DFT results

We ran GGA-PBEsol on Al6P5As (P3m1) (under an applied pressure of 3 GPa) and found that its volume is 20.1 Å3/atom.

Measurements on unstrained TiO2 (P42/mnm) find a volume of 10.39 Å³/atom (300 K, diffraction). We ran rigid-ion Morse (force field) on rutile (titanium dioxide) ((100) in-plane biaxial strain of +3%) and found that its volume is 10.8 Å3/atom.

We ran GGA-PBE on Sc2YN3 (P-3m1) (under an applied pressure of 12 GPa) and found that its volume is 11.8 Å3/atom.

In experiments on unstrained WO3 (P21/c), the volume is 13.22 Å³/atom (diffraction). When WO3 (Pm-3m) (+0.8% biaxial strain in the (001) plane) is calculated with r²SCAN, the volume is 14.0 Å3/atom.